Calculated properties

rhombohedral Al4C3, [1-100], [0001] shear strain component = +3.38% / DFT (r2SCAN) / calculated band gap 1.65 eV; vs experiment: unstrained Al4C3 (R-3m): band gap 2.3 eV (single crystal, optical absorption)
CdHgZn3Te5 (R3m) / DFT (PBEsol) / Debye temperature from elastic constants 184.7 K
NiAgAl2 (Fm-3m) / DFT (PBEsol) / bulk modulus B 142 GPa
CaInAlCl5F (#1) / DFT (LDA) / directionally averaged hole effective mass (harmonic mean) 0.894 m_0 / mixing energy relative to CaInAlF6 and CaInAlCl6 in the P312 structure -17.08 meV/atom
ZrAl2 (#191) / SevenNet-0 (machine-learned potential) / volume 18.2 Å³/atom
Ca2InIO6 (#146) / SevenNet-0 (machine-learned potential) (remark: without LO-TO splitting) / highest optical phonon frequency at Γ 562 cm-1
ZnS (#156), [0001], [1-100] shear strain component = +1.8% / DFT (PBEsol) / lowest zone-centre optic mode frequency (negative when imaginary) 32.98 cm-1 / average ε_∞ 6.062 / isotropically averaged refractive index n(λ → ∞) 2.462; vs experiment: unstrained ZnS (phase not stated): electronic permittivity 5.13 (single crystal, square of refractive index extrapolated to long wavelength, prism refraction); unstrained ZnS (β, F-43m): refractive index 2.36 (single crystal, at 600 nm)
GeBi2Te4 (#166), -3.6% [1-100] uniaxial strain, lateral dimensions fixed / rVV10 / lowest zone-centre optic mode frequency (negative when imaginary) 18.71 cm-1
MgZrAuAg (#216) / TPSS / electronic DOS in a window of about ±0.2 eV centered on the Fermi energy 0.458 states/eV per atom / mean carrier speed at the Fermi energy 4.868 10⁵ m/s
HfSnSe4 (P2/m) / r2SCAN+D3(BJ) / electronic DOS in a window of about ±0.2 eV centered on the Fermi energy 0.158 states/eV per atom
Sn2SeS3 (R-3m), +1.2% biaxial strain in the (0001) plane / DFT (PBEsol) (remark: doubtful) / total (electronic + ionic) dielectric constant 14.8
PtCuZn (#107) / DFT (PBEsol) / electronic DOS in a window of about ±0.2 eV centered on the Fermi energy 0.251 states/eV per atom / mean carrier speed at the Fermi energy 8.818 10⁵ m/s / polycrystalline shear modulus in the Voigt-Reuss-Hill approximation 51.57 GPa / isotropic Young's modulus in the Voigt–Reuss–Hill (VRH) scheme 141.4 GPa / elastic stiffness coefficient c11 227.5 GPa / elastic stiffness coefficient c12 161.6 GPa
TiSn2C3 (#186) / DFT (PBEsol) (remark: without LO-TO splitting) / highest optical phonon frequency at Γ 737 cm-1
Al7P2As3Sb2 (R3m) / hybrid DFT (HSE06) / calculated smallest valence-to-conduction band gap at the same k-point 1.356 eV
CsK2LiCl4 (#65) / DFT (PBEsol) / formation energy from the elements -1.91 eV atom⁻¹
L21 Co2MnGa, +4.5% uniaxial deformation along [111] / HISS / calculated band gap 0.00 eV; vs experiment: unstrained Co2MnGa (Fm-3m): band gap 0 eV (a metal, no gap)